Computed values

DFT-r2SCAN run on LaRuOsB2 in F222 finished: bulk modulus B = 187 GPa
r²SCAN+rVV10 run on Ba2 Bi2 Ca1 in Pnma, No. 62 finished: bulk modulus B = 25 GPa
r²SCAN+U run on CrHfAsO6 in P-31c finished: bulk modulus B = 235 GPa
DFT-r2SCAN run on Al5 Ga5 Os1 Ru4 in I4, No. 79 finished: bulk modulus B = 188 GPa
DFT-r2SCAN run on Be4 C3 Mo1 in P63/mmc, No. 194 finished: bulk modulus B = 251 GPa
DFT-r2SCAN run on Al2 Ba3 Ge4 in P31m, No. 157 finished: bulk modulus B = 46 GPa
r²SCAN+rVV10 run on Ag1 Al3 Sb2 Te2 in P-4m2, No. 115 finished: bulk modulus B = 53 GPa
DFT-PBEsol run on C40 NbSi2 in P6222 finished: bulk modulus B = 188 GPa [measured: bulk modulus 191.5 GPa (single crystal, resonant ultrasound spectroscopy)]
DFT-r2SCAN run on Li13Cr3Mn2Si10HF10 in P4/mmm finished: bulk modulus B = 102 GPa
r²SCAN+rVV10 run on Bi1 Sb2 Te3 in P-3m1, No. 164 finished: bulk modulus B = 33 GPa
r²SCAN+U run on O5 Si1 W1 in Cc, No. 9 finished: bulk modulus B = 47 GPa
DFT-r2SCAN run on Ag3 F7 Ge1 in Cm, No. 8 finished: bulk modulus B = 45 GPa
DFT-r2SCAN run on B2 Mg1 N2 Ti1 V1 in R3m, No. 160 finished: bulk modulus B = 234 GPa
r²SCAN+rVV10 run on Ag1 Cu2 H3 Pd4 in I4mm, No. 107 finished: bulk modulus B = 159 GPa
r²SCAN+rVV10 run on Li2ScZrSb8O15N in C2 finished: bulk modulus B = 55 GPa
r²SCAN+U run on Cr2 O10 Ti1 V2 in P-1, No. 2 finished: bulk modulus B = 91 GPa